First-principles data

Formula & Symmetry & Theory & Result & observed \\
\hline
Bi2Te3 & Pnma & HSE06+D3 & calculated band-gap energy 0.7 eV & Bi2Te3 (rhombohedral tetradymite, R-3m): band gap = 0.13 eV (earlier experiments) \\
manganese platinum phosphide MnPt5P & P4/mmm, #123 & r²SCAN & total magnetic moment per atom 0.7 μ_B/atom & saturation moment per atom = 0.6414 μB (layered tetragonal, single crystal, in a saturating field, 2 K, magnetisation) \\